First-principles data

Within PBEsol, cubic Mg<sub>3</sub>Ag<sub>2</sub>Te<sub>4</sub> [P-43m, #215] (remark: doubtful) is found to have a mean clamped-ion dielectric constant of 8.505 and an orientationally averaged refractive index in the long-wavelength limit of 2.916.

Within PBEsol, cubic MgLa<sub>2</sub>S<sub>4</sub> [Fd-3m, #227] (at 3 GPa) is found to have a mean clamped-ion dielectric constant of 5.670, an orientationally averaged refractive index in the long-wavelength limit of 2.381 and an optical birefringence (extraordinary minus ordinary) of 0.000.

trigonal GaAl<sub>2</sub>As<sub>3</sub> [P3m1, #156] was studied in PBE (remark: doubtful), where its mean clamped-ion dielectric constant equals 11.21 and its orientationally averaged refractive index in the long-wavelength limit equals 3.348.

orthorhombic Cd<sub>3</sub>BeS<sub>2</sub>Se<sub>2</sub> [Cmm2, #35] was studied in PBEsol (remark: doubtful), where its mean clamped-ion dielectric constant equals 6.776 and its orientationally averaged refractive index in the long-wavelength limit equals 2.603.

willemite-II Si3N4 [I-43d] (at 4 GPa) was studied in LDA, where its mean clamped-ion dielectric constant equals 4.667. As measured, Si3N4 (phase not stated) at ambient pressure has an electronic permittivity of 4.

TeO3 [R-3c] (-4.5% biaxial strain in the (0001) plane) was studied in PBEsol (remark: doubtful), where its mean clamped-ion dielectric constant equals 5.324 and its orientationally averaged refractive index in the long-wavelength limit equals 2.308.

Within LDA, rutile HfO<sub>2</sub> [P4<sub>2</sub>/mnm, #136] is found to have a mean clamped-ion dielectric constant of 4.650, an orientationally averaged refractive index in the long-wavelength limit of 2.156 and an optical birefringence (extraordinary minus ordinary) of 0.133. As measured, HfO2 (phase not stated) has an electronic permittivity of 4 (from refractive index squared) and a refractive index of 2.08 (at 480 nm).

cubic Mg<sub>3</sub>P<sub>2</sub> [Pn-3m, #224] was studied in PBE (remark: doubtful), where its mean clamped-ion dielectric constant equals 8.131 and its orientationally averaged refractive index in the long-wavelength limit equals 2.852.

chalcopyrite AgGaS<sub>2</sub> (started as I-42d) was studied in PBEsol (remark: doubtful), where its mean clamped-ion dielectric constant equals 7.545. When it is measured, the electronic permittivity is 5.7 (optical reflectivity).

Within PBEsol, orthorhombic RbAuSe [Cmcm, #63] (+3% biaxial strain in the (001) plane) is found to have a mean clamped-ion dielectric constant of 4.723 and an orientationally averaged refractive index in the long-wavelength limit of 2.173.

zincblende AlP was studied in LDA, where its mean clamped-ion dielectric constant equals 8.369, its orientationally averaged refractive index in the long-wavelength limit equals 2.893 and its optical birefringence (extraordinary minus ordinary) equals 0.000. In experiments on it, the electronic permittivity is 7.5 (300 K) and the refractive index is 3 (zincblende, 298 K).

Within PBEsol, rhombohedral Tl<sub>3</sub>SbS<sub>3</sub> [R3m, #160] (remark: doubtful) is found to have a mean clamped-ion dielectric constant of 11.64 and an orientationally averaged refractive index in the long-wavelength limit of 3.412.